In the lab, unstrained ZnS (P63mc) shows a volume of 19.81 Å³/atom (diffraction). We ran PET-OMat-S (machine-learned potential) on 2H-zinc(II) sulfide ((0001) biaxial strain, ε = +1.6%) and found that its mean atomic volume is 20.7 A^3/atom.
When KCuTe (P63/mmc) is measured, the volume is 28.57 Å³/atom (diffraction). When tetragonal KCuTe (space group P4/nmm) is calculated with PET-OMAD-S (machine-learned potential), the mean atomic volume is 26.2 A^3/atom.
As measured, Tc (P63/mmc) has a volume of 14.30 Å³/atom (diffraction). When face-centered cubic technetium is calculated with PBEsol, the mean atomic volume is 14.0 A^3/atom.
When Ta2TiCN2 (space group P-6m2) is calculated with WC, the mean atomic volume is 10.6 A^3/atom.
When rhombohedral WSeTe (space group R3m) is calculated with PBE+D3(BJ), the mean atomic volume is 22.1 A^3/atom.
Experiment gives LiAlGe (F-43m) a volume of 17.81 Å³/atom (293 K, diffraction). We ran r2SCAN on LiAlGe (space group P4/nmm) and found that its mean atomic volume is 18.2 A^3/atom.
We ran PET-OMAD-S (machine-learned potential) on RbO3Br (space group R3m) and found that its mean atomic volume is 17.8 A^3/atom.
We ran PET-MAD-S 1.6 (machine-learned potential) on trigonal lanthanum yttriate (space group P3m1) and found that its mean atomic volume is 15.0 A^3/atom.
We ran PBEsol on zinc blende aluminium phosphide (space group F$\bar{4}$3m) ((110) biaxial strain, ε = -1.6%) and found that its mean atomic volume is 20.0 A^3/atom.
Experimentally, LiBSiO4 (I-4) at ambient pressure has a volume of 9.29 Å³/atom (diffraction). When LiBSiO4 (space group I-4) (at 15 GPa) is calculated with PBEsol, the mean atomic volume is 8.4 A^3/atom.
As measured, TlGaSe2 (I4/mcm) has a volume of 26.01 Å³/atom (diffraction). When tetragonal thallium gallium selenide (space group I4/mcm) is calculated with revTPSS, the mean atomic volume is 25.8 A^3/atom.
When cubic CoCuAg$_2$ (space group Fm$\bar{3}$m) is calculated with EAM (force field), the mean atomic volume is 14.5 A^3/atom.
We ran PBEsol on monoclinic Nb$_2$As$_3$P (space group Cm) and found that its mean atomic volume is 17.1 A^3/atom.
We ran PET-OMat-S (machine-learned potential) on Mo3Ag (space group Pm-3m) and found that its mean atomic volume is 15.9 A^3/atom.
Experiment gives CaTe (Fm-3m) a volume of 31.93 Å³/atom (diffraction). When rock salt calcium monotelluride (space group Fm$\bar{3}$m) is calculated with r2SCAN, the mean atomic volume is 32.5 A^3/atom.
Experiment gives Ta3Au (Pm-3n) a volume of 17.78 Å³/atom (diffraction). We ran EAM (force field) on A15 Ta$_3$Au and found that its mean atomic volume is 18.9 A^3/atom.
When orthorhombic SrLaBi (space group Imm2) is calculated with r2SCAN, the mean atomic volume is 36.7 A^3/atom.
When Ga (Cmce) is measured, the volume is 19.59 Å³/atom (diffraction). We ran PBE on α-elemental gallium and found that its mean atomic volume is 20.6 A^3/atom.
We ran r2SCAN+rVV10 on tetragonal ScAlN$_2$ (space group P$\bar{4}$m2) ((001) biaxial strain, ε = -2.4%) and found that its mean atomic volume is 12.1 A^3/atom.
When cubic beryllium tungstate (space group F$\bar{4}$3m) is calculated with PBEsol, the mean atomic volume is 20.0 A^3/atom.
In experiments on unstrained BaCu2S2 (Pnma), the volume is 19.67 Å³/atom (diffraction). We ran PBEsol on tetragonal BaCu$_2$S$_2$ (space group I4/mmm) ((001) biaxial strain, ε = +3%) and found that its mean atomic volume is 18.9 A^3/atom.
In experiments on Sr (Fm-3m), the volume is 56.32 Å³/atom (diffraction). When fcc strontium is calculated with revPBE, the mean atomic volume is 57.5 A^3/atom.
When LaPd3 (Pm-3m) is measured, the volume is 18.98 Å³/atom (diffraction). When L12 LaPd$_3$ is calculated with rev-vdW-DF2, the mean atomic volume is 18.5 A^3/atom.
We ran PET-OMAD-S+D3(BJ) (machine-learned potential) on wurtzite germanium carbide (space group P6$_3$mc) (pressurized to 3 GPa) and found that its mean atomic volume is 11.5 A^3/atom.